First-principles data

When Ni3Zn3GaPb (Amm2, orthorhombic) is calculated with PET-OMat-S (machine-learned potential) (remark: without LO-TO splitting), the highest Γ-point phonon frequency is 223 cm^-1. Experiment gives MnPtSb (F-43m) a volume of 19.86 Å³/atom (diffraction). We ran SevenNet-0 (machine-learned potential) on half-Heusler MnPtSb and found that its average volume per atom is 20.2 A^3/atom. We ran GLLB-SC on pyrochlore indium digermanate (biaxial ε∥ = +3.6%, (001) plane) and found that its electron effective mass m* is 0.22 mₑ. When BaPbSn2O6 (P4/mmm, tetragonal) is calculated with PBEsol, the calculated bandgap energy is 0.63 eV. We ran PBE+U on SrMnCr4O8 (Imm2, orthorhombic) and found that its average volume per atom is 13.4 A^3/atom. When Mo3Mn3IrPd (Pm, monoclinic) is calculated with PBE, the average volume per atom is 13.8 A^3/atom. When YAlGa2N4 (I-4, tetragonal) (uniaxial [001] strain of -0.8%) is calculated with r²SCAN, the mean transverse strain ε_trans is 0.320 %. When Sr3VMnO8 (R3m) (+1% biaxial strain in the (0001) plane) is calculated with PET-OMat-S (machine-learned potential), the average volume per atom is 14.7 A^3/atom. When CuHFCl (R3m) (+2% biaxial strain in the (0001) plane) is calculated with PBE+D3(BJ) (remark: doubtful), the unit-cell edge length c is 16.12 Å. We ran HSE06@PBE on HfSnO4 (I4_1/a, tetragonal) and found that its calculated minimum direct band gap is 4.535 eV. We ran rev-vdW-DF2 on ZrMoPtSe6 (R3) and found that its ΔHf is -0.60 eV atom⁻¹. Experimentally, Bi8Te9 (R-3m) has a volume of 34.02 Å³/atom (diffraction). We ran GFN1-xTB (tight binding) on Bi8Te9 (R-3m) and found that its average volume per atom is 30.8 A^3/atom. When CaCdMo2O8 (I-4) is calculated with PBEsol, the cell length a is 5.170 Å, the unit-cell edge length c is 11.18 Å, the density ρ is 5.248 g/cm3, the avg. NN distance rNN is 1.877 Å, the minimum first-shell coordination distance d_min of Cd is 2.390 Å and the maximum distance from Cd to its first-shell neighbors is 2.424 Å. When Hg2SeTe (P-4m2) is calculated with MACE-MPA-0+D3(BJ) (machine-learned potential), the average volume per atom is 32.5 A^3/atom. We ran PBEsol on Li2Mn3GaO8 (R-3m, rhombohedral) and found that its average DOS within approximately ±0.4 eV of the Fermi level is 0.247 states/eV per atom, its spin polarization P close to the Fermi level is -95.48 % and its max. atomic spin moment ms is 2.508 μ_B. We ran MACE-MPA-0 (machine-learned potential) on Ca2Cd6SiGe (P4mm, tetragonal) (uniaxial [001] strain of -0.8%) and found that its average volume per atom is 24.5 A^3/atom.